DFT results

Mg2CdZnO4 (P4mm) by PBE+D3(BJ) → calculated largest Eg near the Fermi energy 0.427 eV, calculated electronic gap between occupied and empty levels 0.427 eV
wurtzite cadmium monosulfide (P63mc) by AM05 → calculated largest Eg near the Fermi energy 1.130 eV, calculated electronic gap between occupied and empty levels 1.130 eV [experiment: band gap 2.53 eV (298 K)]
β-trisilicon tetranitride, S on the N site (S_N) (site 1 of 2), 1 out of 16 by revPBE → calculated largest Eg near the Fermi energy 3.274 eV, calculated electronic gap between occupied and empty levels 0.000 eV [experiment: undoped Si3N4 (amorphous): band gap 5.0 eV (approximate value)]
MoWSe2S2 (P-6m2) by PBE → calculated largest Eg near the Fermi energy 0.908 eV, calculated electronic gap between occupied and empty levels 0.908 eV [experiment: MoWSe2S2 (alloy, P63/mmc): optical gap 1.74 eV (nanostructure, UV-Vis absorbance)]
Zr2IrAuSn2 (R3m) by HSE06 → calculated largest Eg near the Fermi energy 1.567 eV, calculated electronic gap between occupied and empty levels 1.567 eV
AlScCu2O4 (P2/m), neutral Cu antisite on the Al site (Cu_Al), calculated in a cell of 32 atoms by HSE03 (remark: doubtful) → calculated largest Eg near the Fermi energy 1.749 eV
AlIn2N3 (Cmc21), neutral H interstitial defect (H_i), calculated in a cell of 24 atoms by PBE → calculated largest Eg near the Fermi energy 0.512 eV, calculated electronic gap between occupied and empty levels 0.000 eV
Ga2Al2GeO8 (Cm), neutral Al vacancy (4-fold site), 26-atom cell by revPBE → calculated largest Eg near the Fermi energy 2.470 eV, calculated electronic gap between occupied and empty levels 0.000 eV
sodium yttrium sulfide (R-3m), neutral Na antisite on the Y site (Na_Y), calculated in a cell of 28 atoms by r2SCAN (remark: doubtful: the moment doesn't fit the electron count, so bands are partly filled on this k-mesh) → calculated largest Eg near the Fermi energy 2.867 eV, calculated electronic gap between occupied and empty levels 0.000 eV [experiment: NaYS2 (R-3m): optical gap 4.01 eV (at room temperature, from photoluminescence excitation spectra, on an Eu-doped single crystal)]
Zn2Mg3O5 (I4/mmm), In on the Zn site (In_Zn), with 25% indium by SCAN (remark: doubtful) → calculated largest Eg near the Fermi energy 0.851 eV
Mg2SSe (C2/m), -2.4% biaxial epitaxial strain on (11-20), i.e. {110} referred to the cubic parent cell by r2SCAN → calculated largest Eg near the Fermi energy 2.513 eV, calculated electronic gap between occupied and empty levels 2.513 eV
Lu2CdS4 (I41/amd), In substituting for Lu, 1 in 8 by PBEsol → calculated largest Eg near the Fermi energy 1.213 eV, calculated electronic gap between occupied and empty levels 1.213 eV [experiment: undoped Lu2CdS4 (Fd-3m): band gap 2.5 eV (powder, 300 K, optical)]